Simulation summary

cesium zinc indium arsenide CsZnInAs2 in #12 by HSE06+D3 => theoretical least direct gap 1.04 eV, density 5.75 g/cm³, energy above competing phases -29 meV/atom
SiTe2 in #72 by HSE06 hybrid DFT => theoretical least direct gap 1.15 eV
copper magnesium cadmium iodide Cu2Mg5Cd3I18 in #150 by HSE06 hybrid DFT => theoretical least direct gap 2.45 eV
gamma-Si3N4 in Fd-3m by HSE06 hybrid DFT => theoretical least direct gap 4.81 eV; vs lab value: band gap 5.05 eV (γ, spinel, direct)
HfTi3O8 in Cm by HSE06+D3 => theoretical least direct gap 4.24 eV, density 5.29 g/cm³, energy above competing phases 40 meV/atom
hafnium tungsten oxide HfW2O8 in #15 by HSE06 hybrid DFT => theoretical least direct gap 4.47 eV, density 6.37 g/cm³, energy above competing phases 21 meV/atom
hexagonal ErGaO3 by HSE06 hybrid DFT (remark: 4f levels left out) => theoretical least direct gap 4.80 eV
YbO in Fm-3m by HSE06 hybrid DFT => theoretical least direct gap 0.75 eV; vs lab value: YbO (Fm-3m): band gap 0.25 eV (film, optical absorption)
Be2B2O5 in #60 by r2SCAN meta-GGA => theoretical least direct gap 8.60 eV
lithium titanium sulfide Li2TiS3 in #2 by HSE06 hybrid DFT => theoretical least direct gap 1.79 eV
BeB6C in #12 by HSE06 hybrid DFT => theoretical least direct gap 1.41 eV
ZnGaGeCON in #156 by HSE06 hybrid DFT => theoretical least direct gap 2.11 eV, density 5.89 g/cm³
MgSb2I2 in #164 by HSE06 hybrid DFT => theoretical least direct gap 2.06 eV
orthorhombic ZnGeN2 by HSE06 hybrid DFT => theoretical least direct gap 3.28 eV, density 6.06 g/cm³, energy above competing phases -201 meV/atom; vs lab value: band gap 3.2 eV (powder, diffuse reflectance at room temperature)
potassium palladium vanadium oxide K2PdV2O7 in #15 by HSE06 hybrid DFT => theoretical least direct gap 3.01 eV, theoretical band gap with spin-orbit coupling 2.98 eV
zinc arsenide ZnAs2 in #15 by HSE06 hybrid DFT => theoretical least direct gap 0.42 eV; vs lab value: ZnAs2 (P21/c): band gap 0.92 eV
ZnBeSi2N4 in #82 by r2SCANh => theoretical least direct gap 4.97 eV, density 4.20 g/cm³, energy above competing phases 54 meV/atom
LiMoAsO4F2 in P21212 by r2SCAN+rVV10 => theoretical least direct gap 3.27 eV
tin oxide Sn23O44 in #10 by HSE06 hybrid DFT => theoretical least direct gap 2.70 eV
breyite (CaSiO3) by HSE06 hybrid DFT => theoretical least direct gap 6.59 eV
Li4Al2Ti5Nb4O25 in #1 by HSE06 hybrid DFT => theoretical least direct gap 3.79 eV
terbium indium fluoride TbIn3F6 in #146 by HSE06 hybrid DFT (remark: 4f levels left out) => theoretical least direct gap 3.64 eV
lithium zinc indium telluride LiZn2InTe4 in #121 by HSE06 hybrid DFT => theoretical least direct gap 2.19 eV, density 5.14 g/cm³, energy above competing phases 7 meV/atom
Na2BaS4 in I4/mcm by HSE06 hybrid DFT => theoretical least direct gap 3.02 eV, theoretical band gap with spin-orbit coupling 2.51 eV